Al7Au4Ca3 (C2/m) / r2SCAN meta-GGA / volume 19.5 A^3/atom
Th3P4-type U3Sb4 / r²SCAN+rVV10 / volume 27.9 A^3/atom; vs experimental value: volume = 26.87 Å³/atom (diffraction)
ZrMn3Ni12 (P4/mmm) / r2SCAN meta-GGA / volume 11.6 A^3/atom
Sn3AgPt4Ca2 (P-4m2) / r2SCAN meta-GGA / volume 21.5 A^3/atom
RaFe2F7 (P-1) / r²SCAN+U / volume 14.0 A^3/atom
EuAg2Zn3 (P6/mmm) / r2SCAN meta-GGA / volume 19.0 A^3/atom
Sn2TiHf3C2 (P3m1) / r2SCAN meta-GGA / volume 16.7 A^3/atom
Pu3AsO3 (R-3) / r2SCAN meta-GGA / volume 19.8 A^3/atom
BaZnGa3 (I-4m2) / r2SCAN meta-GGA / volume 22.0 A^3/atom
PdY2Ge3 (Fmmm) / r2SCAN meta-GGA / volume 20.6 A^3/atom
Rb2SbClF6 (C2/m) / r2SCAN meta-GGA / volume 22.8 A^3/atom
Pb2SiO4 (C2/c) / r2SCAN meta-GGA / volume 16.1 A^3/atom; vs experimental value: Pb2SiO4 (C2): volume = 16.01 Å³/atom (diffraction)
PdPt6Sn (P4/mmm) / r2SCAN meta-GGA / volume 15.7 A^3/atom
C21H13CdNO4 (P-1) / r²SCAN+rVV10 / volume 10.2 A^3/atom
Zr4C2SbSe (P-6m2) / r2SCAN meta-GGA / volume 17.3 A^3/atom
ZnRh2Li3 (Fddd) / r2SCAN meta-GGA / volume 13.3 A^3/atom
MnCoGe (P4/nmm) / r2SCAN meta-GGA / volume 13.7 A^3/atom
Fe5Li4Sb3O16 (Cm) / r²SCAN+U / volume 11.0 A^3/atom
Sc5In4Ga (P4/mmm) / r2SCAN meta-GGA / volume 21.5 A^3/atom
ZnAu6AgSr2 (C2/m) / r2SCAN meta-GGA / volume 23.6 A^3/atom
La2GeBi (Cmcm) / r²SCAN+rVV10 / volume 31.8 A^3/atom
Pd8Sb2Se (C2/m) / r2SCAN meta-GGA / volume 16.7 A^3/atom
Al3CoTa2 (R-3m) / r2SCAN meta-GGA / volume 14.6 A^3/atom
NH4NaMnP2O7·3H2O (Cc) / r²SCAN+U / volume 8.9 A^3/atom; vs experimental value: volume = 9.02 Å³/atom (diffraction)